DFT results

Within r²SCAN, Fe2AlB2 MAB phase is found to have a magnetic moment on the iron atom of 1.56 μ_B. In the lab, Fe2AlB2 (Cmmm) shows an ordered moment of 1.4 μB (orthorhombic AlFe2B2 type, for Fe, neutron powder diffraction).
Within r²SCAN, epsilon carbide (Fe3C) is found to have a magnetic moment on the iron atom of 2.31 μ_B and a magnetic moment on the carbon atom of -0.18 μ_B.
Ni3V2O8 (Cmce) was studied in r2SCAN+U, where its magnetic moment on the vanadium atom equals 0.04 μ_B.
full-Heusler Cu2MnIn was studied in r²SCAN, where its magnetic moment on the manganese atom equals 3.98 μ_B and its magnetic moment on the indium atom equals -0.04 μ_B.
Within r²SCAN, vanadium iron silicide (V4Fe2Si5) (No. 72) is found to have a magnetic moment on the iron atom of 1.98 μ_B.
Within r²SCAN, Ca6In2O (Fm-3m) is found to have a magnetic moment on the calcium atom of 0.04 μ_B and a magnetic moment on the indium atom of 0.16 μ_B.
Within r²SCAN, MnRh3Ga2 (P-3m1) is found to have a magnetic moment on the manganese atom of 3.92 μ_B.
intermetallic VZnGa2 (No. 119) was studied in r²SCAN, where its magnetic moment on the vanadium atom equals 1.05 μ_B.
Within r2SCAN+U, thallium uranium molybdenum oxide (Tl2U3MoO12) (No. 12) is found to have a magnetic moment on the molybdenum atom of 1.04 μ_B.
Within r²SCAN, potassium strontium plutonium fluoride (KSrPuF6) (No. 163) is found to have a magnetic moment on the plutonium atom of 4.39 μ_B.
Within r²SCAN, lacunar spinel GaMo4Se8 is found to have a magnetic moment on the molybdenum atom of 0.19 μ_B.
ilmenite-type NiMnO3 (R-3) was studied in r2SCAN+U, where its magnetic moment on the nickel atom equals -1.66 μ_B, its magnetic moment on the manganese atom equals 2.57 μ_B and its magnetic moment on the oxygen atom equals -0.08 μ_B. Experimentally, it has an ordered moment of 1.8 μB (for Ni, neutron diffraction) and an ordered moment of 2.2 μB (for Mn, neutron diffraction).
CsW2O6 (Fd-3m) was studied in r²SCAN, where its magnetic moment on the tungsten atom equals 0.23 μ_B.
orthorhombic YNiO3 was studied in r2SCAN+U, where its magnetic moment on the nickel atom equals 1.15 μ_B. Experiment gives YNiO3 (monoclinic distorted perovskite, insulating state, P21/c) an ordered moment of 0.7 μB (powder, for Ni).
Within r2SCAN+U, thallium cerium bromide (Tl2CeBr5) (No. 62) is found to have a magnetic moment on the cerium atom of 1.00 μ_B.
indium molybdenum sulfide (InMo4S8) (No. 216) was studied in r²SCAN, where its magnetic moment on the molybdenum atom equals 0.17 μ_B.